We ran G0W0@r²SCAN, plus r²SCAN's shift by spin-orbit coupling on SnP2S6 (R3) (on the r2SCAN+rVV10 structure) and found that its calculated band gap is 2.43 eV. Experiment gives it a band gap of 2.3 eV (layered rhombohedral R3, single crystal, UV-Vis-NIR transmission).

We ran HSE on α-sodium metathioantimonite and found that its calculated band gap is 1.69 eV. Measurements on it find an optical gap of 1.73 eV (at room temperature, by diffuse reflectance, on a powder).

We ran HSE06+D3 on monoclinic Bi₂Cl₈Hg₃S₂ (C2/m) and found that its calculated band gap is 4.10 eV. When it is measured, the band gap is 3.26 eV (optical measurement).

We ran G0W0@PBE on orthorhombic CdCsDySe₃ (Cmcm) (lattice parameters and atomic positions from r2SCAN+rVV10) (remark: 4f levels left out) and found that its calculated band gap is 3.42 eV. In the lab, CdCsDySe3 (Cmcm) shows a band gap of 2.57 eV (single crystal, (010) face).

We ran HSE06 with spin-orbit coupling on cubic Ag₇AsS₆ (P2₁3) (r²SCAN-relaxed geometry) and found that its calculated band gap is 1.45 eV.

When antifluorite Na2Se (Fm-3m) is calculated with r²SCANh, the calculated band gap is 3.18 eV.

We ran HSE on cubic barium zirconium oxide (r²SCAN-relaxed geometry) and found that its calculated band gap is 4.68 eV. Experiment gives it a band gap of 4.8 eV (cubic perovskite, powder, UV-visible spectroscopy).

We ran PBE0 on monoclinic nickel diphosphide (r²SCAN-relaxed geometry) and found that its calculated band gap is 1.67 eV. When it is measured, the optical gap is 0.73 eV (298 K).

We ran LC-ωPBE on rhombohedral diantimony tritelluride (lattice parameters and atomic positions from r2SCAN+rVV10) and found that its calculated band gap is 3.56 eV. Experimentally, it has a band gap of 0.3 eV (rhombohedral).

We ran an optimally tuned hybrid on periclase (magnesium monoxide) (r²SCAN-relaxed geometry) and found that its calculated band gap is 8.20 eV. Measurements on it find a band gap of 7.83 eV.

When SbF3 (Ama2) is calculated with HSE06, corrected for spin-orbit coupling, the calculated band gap is 5.71 eV. Experiment gives SbF3 (Ama2) an optical gap of 4.3 eV (UV-vis-NIR absorption edge).

When tetragonal Cs₂PdSe₈ (I4₁/acd) is calculated with r²SCANh, the calculated band gap is 2.07 eV.

When LiBH4 (Pnma) is calculated with GGA-PBE, the calculated band gap is 7.02 eV.

We ran HSE06 with spin-orbit coupling on monoclinic Ag₂I₄MoO₁₄ (C2/c) (r²SCAN-relaxed geometry) and found that its calculated band gap is 3.14 eV.

We ran HSE on orthorhombic BaZnOS (barium zinc oxysulfide) (Cmcm) and found that its calculated band gap is 3.41 eV. Experimentally, it has a band gap of 3.9 eV (powder, diffuse reflectance).

When rock-salt CsH (Fm-3m) is calculated with LAK, the calculated band gap is 2.64 eV. In the lab, it shows a band gap of 4.4 eV (at zero pressure).

We ran r²SCAN+D3 on CuNb3O8 (P21/c) and found that its calculated band gap is 0.85 eV. As measured, it has a band gap of 1.3 eV (300 K).

When monoclinic GeIn₂Na₂Se₆ (Cc) is calculated with HSE, the calculated band gap is 2.49 eV. Measurements on it find a band gap of 2.47 eV (powder, UV-vis-NIR diffuse reflectance).

We ran QSGW on orthorhombic In₂Te₃ (indium sesquitelluride) (Imm2) (lattice parameters and atomic positions from r2SCAN+rVV10) and found that its calculated band gap is 1.36 eV. When In2Te3 (F-43m) is measured, the band gap is 1.0 eV (298 K).

When tetragonal CdSe₄SnTl₂ (I-42m) (lattice parameters and atomic positions from r2SCAN+rVV10) is calculated with G0W0@PBE, the calculated band gap is 1.37 eV. Measurements on it find a band gap of 1.32 eV (300 K, optical absorption).

We ran GGA-PBEsol on orthorhombic CsLiSO₄ (lithium caesium sulphate) (Pnma) and found that its calculated band gap is 5.30 eV.

We ran PBE0 on cubic barium difluoride (Fm-3m) and found that its calculated band gap is 9.51 eV. When it is measured, the band gap is 10.59 eV.

When wüstite (iron monoxide) (DFT+U geometry obtained with the r2SCAN functional) is calculated with PBE0, the calculated band gap is 2.98 eV.

We ran PBE0 on monoclinic AsK₃Se₁₁Ta₂ (Cc) (lattice parameters and atomic positions from r2SCAN+rVV10) and found that its calculated band gap is 2.63 eV.

When orthorhombic Cs₂HgSe₂ (Pbam) is calculated with B3LYP, the calculated band gap is 2.97 eV. As measured, it has a band gap of 2.9 eV (powder, diffuse reflectance).

We ran HSE on Ba5In4Te4S7 (Imm2) (on the r2SCAN+rVV10 structure) and found that its calculated band gap is 2.05 eV. As measured, it has a band gap of 2.13 eV (optical absorption edge).

We ran B3LYP on tetragonal La₂O₂Te (lanthanum oxytelluride) (I4/mmm) and found that its calculated band gap is 3.21 eV.

We ran RPBE on kyawthuite (BiSbO4) (C2/c) and found that its calculated band gap is 2.10 eV.

When cubic gallium(III) antimonide (lattice parameters and atomic positions from r2SCAN+rVV10) is calculated with PBE0, the calculated band gap is 1.42 eV. Measurements on it find a band gap of 0.81 eV (zincblende, 4 K).

When spinel Sn3N4 (Fd-3m) is calculated with PBE0, the calculated band gap is 2.44 eV. In experiments on it, the band gap is 1.6 eV (powder, soft X-ray absorption and emission spectroscopy).

When yellow-phase caesium lead triiodide (lattice parameters and atomic positions from r2SCAN+rVV10) is calculated with TASK, the calculated band gap is 3.76 eV.

When BiTeCl (P63mc) (on the r2SCAN+rVV10 structure) is calculated with DD-RSH-CAM with spin-orbit coupling, the calculated band gap is 1.02 eV. When BiTeCl (P63mc) is measured, the band gap is 0.77 eV (an absorption edge that doping may raise slightly, at 5 K, by infrared transmission, on thin flakes).